Within HISS, ZrNb2WP4 (#25) (on the lattice of TaNb2WP4) is found to have an electronic DOS in a window of about ±0.2 eV centered on the Fermi energy of 0.205 states/eV per atom.

Within PBEsol+SOC, CuSiO3 (#51) (-1.5% uniaxial strain along [010]) (remark: not the ground state) is found to have a highest spin magnetic moment among all atomic sites of 0.633 Bohr magnetons and a magnitude of the largest atomic orbital magnetic moment of 0.063 Bohr magnetons.

PdNiIn2 (Fm-3m) was studied in BEEF-vdW, where its theoretical bandgap equals 0.0 eV.

ThCr2Si2-type LaCo2P2 was studied in GGA-PBEsol, where its electronic DOS in a window of about ±0.2 eV centered on the Fermi energy equals 0.759 states/eV per atom, its electron spin polarization in an energy window around EF equals 32.56 % and its highest spin magnetic moment among all atomic sites equals 0.287 Bohr magnetons. When it is measured, the ordered moment is 0.46 μB (single crystal, for Co, 2 K, spontaneous magnetisation per Co).

Within MACE-MPA-0+D3(BJ) (machine-learned potential), BaZnOTe (#186) is found to have a compression modulus of 49 GPa.

Pb4HgS3Se2 (#160) was studied in HSE03+SOC, where its theoretical bandgap equals 0.9 eV.

NaTlSe2 (R-3m) was studied in N12-SX, where its theoretical bandgap equals 0.7 eV.

ordered CdSi1.5Ge0.5O5 (#2) was studied in GGA-PBEsol, where its E_form equals -2.2 eV atom⁻¹.

FeIr2Rh (I-4m2) (at 4 GPa) was studied in HSE, where its electronic DOS in a window of about ±0.2 eV centered on the Fermi energy equals 0.446 states/eV per atom, its electron spin polarization in an energy window around EF equals 5.18 % and its highest spin magnetic moment among all atomic sites equals 3.594 Bohr magnetons.

Within r²SCAN, SrRuTeO6 (#149) (-2.4% uniaxial strain along [0001]) is found to have a net magnetization of 0.2 μB per atom.

Within GGA-PBEsol, CaZr2TeO8 (#65) is found to have an E_form of -2.6 eV atom⁻¹.

NbW2RuC4 (#35) was studied in HSE, where its theoretical bandgap equals 0.0 eV.

Within r2SCAN+rVV10, PbTa2O6 (C2/m) is found to have a cell volume per atom of 15 A^3/atom.

Fe2Pt3 (#139) was studied in MACE-MPA-0 (machine-learned potential) (remark: without LO-TO splitting), where its highest-frequency Γ mode without LO–TO splitting equals 247 cm^-1.

ordered Ga2.5In1.5N3As (#156) was studied in MACE-MPA-0 (machine-learned potential), where its E_form equals -0.1 eV atom⁻¹.

monoclinic InSe (+1.12% shear strain between [010] and [100]) was studied in rev-vdW-DF2, where its strain-induced change in total energy equals 0.240 meV/atom and its stress in shear equals 0.250 GPa.

Within TM, MoTi (#221) is found to have an electronic DOS in a window of about ±0.2 eV centered on the Fermi energy of 1.784 states/eV per atom and a mean Fermi speed of 4.072 10⁵ m/s.

Within PBEsol+SOC, TiMoSi3C5 (#156) is found to have an electronic DOS in a window of about ±0.2 eV centered on the Fermi energy of 0.329 states/eV per atom.

ordered TaReS3.5Se0.5 (#156) was studied in rVV10 (remark: without LO-TO splitting), where its highest-frequency Γ mode without LO–TO splitting equals 381 cm^-1.

Within SevenNet-0 (machine-learned potential), CaGaAlSe2S2 (#4) (+0.8% biaxial strain in the (010) plane) is found to have a cell volume per atom of 26 A^3/atom.

BaRh2GaAs (#107) (+1% biaxial strain in the (100) plane) was studied in GGA-PBEsol, where its electronic DOS in a window of about ±0.2 eV centered on the Fermi energy equals 0.298 states/eV per atom, its strain-induced change in total energy equals 1.479 meV/atom and its average in-plane stress (tensile positive) equals 1.164 GPa.

CaPtAl3 (#107) was studied in PET-OMAD-S (machine-learned potential), where its compression modulus equals 78 GPa.

ordered Sn0.125Ge0.25Si0.625 (#156) was studied in DFT-LDA (remark: without LO-TO splitting), where its highest-frequency Γ mode without LO–TO splitting equals 481 cm^-1.

Within HSE, AgRhS2 (#166) is found to have a unit cell dimension a of 3.542 angstrom, a unit-cell parameter c of 21.31 angstrom, a ρ of 5.915 g/cm3, a ⟨dNN⟩ of 2.363 angstrom and a shortest interatomic distance involving Rh of 2.359 angstrom.